PbRuO4 (space group P-421m), -3% biaxial strain in the (100) plane, other dimensions held
functional: DFT (PBEsol)
E_strained − E_unstrained: 23.32 meV/atom
direction-averaged in-plane stress σ_ip (positive for tension): -10.18 GPa

SnGe3 (space group P63mc)
functional: DFT (PBE)
formation energy: 0.05 eV/atom

GaAlO3 (space group Cm), at 1.5 GPa
functional: PBEsol+D3(BJ)
average electron effective mass: 0.32 m0

Fe3Pt3PdNi5 (space group Pm), +1.5% uniaxial strain along [100]
functional: PET-OMat-S (machine-learned potential)
E_strained − E_unstrained: 1.810 meV/atom
σ (uniaxial, tension positive): 2.923 GPa

tetragonal Ru₂Si₃ (space group P4̄c2), +1.5% (001) biaxial strain, out-of-plane dimension fixed
functional: DFT (PBEsol)
remark: doubtful
E_strained − E_unstrained: 9.372 meV/atom

PbZnTe2 (space group P-6m2), at 1 GPa
functional: HSE06@PBE
calculated bandgap energy: 0.36 eV

β-CuCl, under uniaxial strain of +2% in the [11̄00] direction
functional: PW91
mean atomic volume: 20.0 Å3/atom
experiment: unstrained CuCl (P63mc): volume 21.25 Å³/atom (diffraction)

ordered Zr₀.₅Ti₀.₅O₂ (space group P2₁2₁2), -1% biaxial strain parallel to (010)
functional: GLLB-SC
calculated bandgap energy: 4.83 eV
experiment: unstrained Zr0.5Ti0.5O2 (alloy, Pbcn): band gap 3.65 eV (diffuse reflectance at room temperature)